Calculated properties

1. C14 TaCo2 (P63/mmc): GGA-PBE mean atomic volume 12.7 A^3/atom [expt.: TaCo2 (Fd-3m): volume = 12.59 Å³/atom (diffraction)]
2. hexagonal diamond silicon (0001) (P6_3/mmc, No. 194), 19.1 Å film, hydrogen-capped: GGA-PBEsol E_vac − E_VBM 4.46 eV
3. WMoSe2Te2 (P-6m2, No. 187), Sb atom occupying a Se lattice site (Sb_{Se}), 25% Sb: r²SCAN (remark: doubtful: the moment doesn't fit the electron count, so bands are partly filled on this k-mesh) total spin magnetic moment of the cell 0.819 Bohr magnetons, maximum atom-resolved spin moment 0.534 Bohr magnetons
4. W2MoSi6 (100) (Fmmm, No. 69), 4.5 Å film: GGA-PBEsol γ_surf 2.48 J m⁻²
5. Na4MnFeCl8 (P2/m), Pb substituting for Na (7-fold site), 12.5% Pb: HSE calculated electronic gap between occupied and empty levels 0.925 eV, total spin magnetic moment of the cell 17 Bohr magnetons, maximum atom-resolved spin moment 4.571 Bohr magnetons
6. Ga3P2As (11-20) (P3m1, No. 156), 7.9 Å film: GGA-PBEsol (remark: doubtful: it includes the strain energy of another functional's geometry) γ_surf 0.77 J m⁻²
7. Sc4Y3N7 (C2/m), neutral Y vacancy (site 2 of 2), 42-atom cell, from the pure elements: r²SCAN formation energy E_f 9.03 eV
8. indium monotelluride (P6_3/mmc, No. 194): LDA formation energy from the elements -0.27 eV per atom [expt.: InTe (I4/mcm): formation enthalpy = -17.2 kcal/mol (298 K)]
9. BaCaTi2O6 (P4/mmm, No. 123): GGA-PBEsol a-axis length 3.919 angstrom, length of lattice vector c 7.819 angstrom, crystal density 5.105 g/cm³, mean nearest-neighbor separation 2.100 angstrom, average distance from Ca to its 12 nearest neighbors 2.720 angstrom
10. cesium nickel chloride (P6_3/mmc, No. 194): rVV10+U magnetic moment per atom 0.40 μB per atom
11. Zn2PBr (P3m1, No. 156), 2D form, 1 layer: HSE (remark: doubtful) electron affinity 3.43 eV
12. Zn2InGa3Te8 (C2): GGA-PBEsol (remark: doubtful) CBM effective mass 0.12 m₀
13. Ga3AlO6 (R3, No. 146), Zn atom occupying a Ga lattice site (Zn_{Ga}) (site 1 of 3), 1 in 12: r2SCAN+D3(BJ) total spin magnetic moment of the cell 1 Bohr magnetons, maximum atom-resolved spin moment 0.134 Bohr magnetons
14. W2Mo (100) (C2/m, No. 12), 14.3 Å film: EAM (force field) γ_surf 2.68 J m⁻²
15. NiAs-type chromium monotelluride (11-20) (P6_3/mmc, No. 194), 8.1 Å film: r²SCAN magnetic moment per atom 2.00 μB per atom
16. GeSiCSn (P3m1), (11-20) surface, 5.6 Å film: PBE+D3(BJ) electronic DOS in a window of about ±0.2 eV centered on the Fermi energy 0.323 states/eV per atom
17. zincblende SiGe (110), 7.9 Å film, hydrogen-capped: LDA electron affinity 3.55 eV
18. Pb2AlNbO6 (Pm, No. 6), neutral interstitial H atom (H_{i}), 30-atom cell, from the pure elements: PET-OMat-S+D3(BJ) (machine-learned potential) formation energy E_f 0.75 eV
19. Hg4ZnSe5 (R3m, No. 160): GGA-PBEsol formation energy from the elements -0.27 eV per atom
20. ZnCdTi2O6 (R3): r²SCAN a-axis length 5.169 angstrom, length of lattice vector c 14.29 angstrom
21. Ga4P2AsSb (11-20) (R3m, No. 160), 6.1 Å film: PBE+D3 E_vac − E_VBM 4.99 eV
22. InGaSb2 (P3m1): GGA-PBEsol mean atomic volume 31.6 A^3/atom
23. monoclinic indium monoselenide, 2D form, 2 layers: PBE+D3(BJ) cleaving energy 0.52 J m⁻²
24. β-silicon carbide: GGA-PBE a-axis length 4.378 angstrom [expt.: a = 4.359 Å (β (fcc))]
25. ScCoSi (010) (Pnma, No. 62), 4.0 Å film: r²SCAN (remark: doubtful: it includes the strain energy of another functional's geometry) γ_surf 2.10 J m⁻²
26. cuprite (cuprous oxide), (111)-oriented surface, 7.3 Å film: GGA-PBEsol mean nearest-neighbor separation 1.841 angstrom, extent of the slab's atomic coordinates along the surface normal 6.208 angstrom, shortest interatomic distance 1.825 angstrom
27. Mg2PCl (R3m, No. 160), Se atom occupying a Cl lattice site (Se_{Cl}), under +1.2% of biaxial strain in the (0001) plane (on the ordered crystal's own axes), 1 in 7: GGA-PBEsol (remark: doubtful: it includes the strain energy of another functional's geometry) substitution energy E_sub 0.77 eV
28. GeCo (110) (Pm-3m, No. 221), 8.3 Å film: PET-OMat-S (machine-learned potential) γ_surf 0.54 J m⁻²
29. CuZnS2 (11-20) (P3m1, No. 156), 3.8 Å film: GGA-PBE mean nearest-neighbor separation 2.197 angstrom, extent of the slab's atomic coordinates along the surface normal 2.459 angstrom, shortest interatomic distance 2.137 angstrom
30. InGaAlP3 (11-20) (P3m1, No. 156), 4.0 Å film: PBE0@PBE E_vac − E_VBM 6.52 eV
31. SnSSe (P3m1), sheet, 3 layers: r2SCAN+D3(BJ) calculated minimum direct band gap 1.378 eV
32. rocksalt indium phosphide (001), 8.2 Å film: r²SCAN γ_surf 0.50 J m⁻² [expt.: InP (F-43m): surface energy = 0.86 J/m² (single crystal, (110) face, indentation bend fracture)]